First-principles data

## Li2NiO3 (C2/m)
r²SCAN results
atomic volume: 7.9 Å3/atom

## wurtzite-derived beta-CuGaO2
r²SCAN results
atomic volume: 11.9 Å3/atom
lab value: volume = 11.90 Å³/atom (293 K, diffraction)

## Li2MnO2 (P-3m1)
HSE results
atomic volume: 9.1 Å3/atom
lab value: volume = 9.38 Å³/atom (diffraction)

## V3Al (I4/m)
r²SCAN results
atomic volume: 14.2 Å3/atom

## FeO (P3121)
r2SCAN+U results
atomic volume: 10.4 Å3/atom
lab value: FeO (R-3m): volume = 10.07 Å³/atom (8 K, diffraction)

## BaTiWN4 (I-4)
HSE results
atomic volume: 19.4 Å3/atom

## Bi3O2S3 (I4/mmm)
r2SCAN+rVV10 results
atomic volume: 20.5 Å3/atom
lab value: volume = 20.31 Å³/atom (diffraction)

## PbI2 (Fm-3m)
r2SCAN+rVV10 results
atomic volume: 40.5 Å3/atom
lab value: PbI2 (R-3m): volume = 41.84 Å³/atom (diffraction)

## MoNi6Rh2 (P-31m)
GGA-PBE results
atomic volume: 12.3 Å3/atom

## K3CrTe2 (Ibam)
r2SCAN+rVV10 results
atomic volume: 35.4 Å3/atom

## SrMgVN3 (P21)
r²SCAN results
atomic volume: 14.3 Å3/atom

## BaBiO2Cl (Cmmm)
r2SCAN+rVV10 results
atomic volume: 21.9 Å3/atom

## CsAgBr3 (C2221)
r²SCAN results
atomic volume: 33.4 Å3/atom

## Gd3MgPtAu (P3m1)
r²SCAN results
atomic volume: 23.9 Å3/atom

## Cs2MoCl4 (P4/mmm)
r2SCAN+U+rVV10 results
atomic volume: 37.4 Å3/atom

## Li2PtO2 (Immm)
r²SCAN results
atomic volume: 10.4 Å3/atom

## Ba3InCl3F6 (P63/m)
r²SCAN results
atomic volume: 20.4 Å3/atom
lab value: volume = 20.28 Å³/atom (293 K, diffraction)

## CrAs2O7 (P1)
r²SCAN results
atomic volume: 11.9 Å3/atom

## Li2CrMoO4 (Pmc21)
r2SCAN+rVV10 results
atomic volume: 8.9 Å3/atom

## Ta3PtB4 (P-6m2)
GGA-PBE results
atomic volume: 11.3 Å3/atom

## YRh2Ga2 (I4/mmm)
r²SCAN results
atomic volume: 17.6 Å3/atom

## Li3Ga3Te2O12 (P2)
r²SCAN results
atomic volume: 11.1 Å3/atom

## MoO2Cl2 (C2/m)
GGA-PBE results
atomic volume: 24.5 Å3/atom

## ZnAl2S4 (R3m)
HSEsol results
atomic volume: 19.1 Å3/atom
lab value: ZnAl2S4 (Fd-3m): volume = 17.88 Å³/atom (diffraction)

## Fe2BrF5 (Imm2)
r2SCAN+U results
atomic volume: 15.1 Å3/atom

## NpRh2Al2 (I4/mmm)
GGA-PBE results
atomic volume: 17.9 Å3/atom

## V (P6/mmm), spin-restricted
GGA-PBE results
atomic volume: 13.8 Å3/atom
lab value: V (Im-3m): volume = 13.89 Å³/atom (diffraction)

## Rb2Si2C8O5 (R3)
r2SCAN+rVV10 results
atomic volume: 13.8 Å3/atom

## YAsS (P4/nmm)
r²SCAN results
atomic volume: 20.7 Å3/atom

## AgInTe2 (Fd-3m)
r²SCAN results
atomic volume: 27.2 Å3/atom
lab value: AgInTe2 (I-42d): volume = 33.02 Å³/atom (diffraction)

## La3Tl (Pm-3m), spin-restricted
r²SCAN results
atomic volume: 32.5 Å3/atom
lab value: La3Tl (Pm-3m): volume = 33.75 Å³/atom (diffraction)

## Hf2CS MAX phase
GGA-PBE results
atomic volume: 15.0 Å3/atom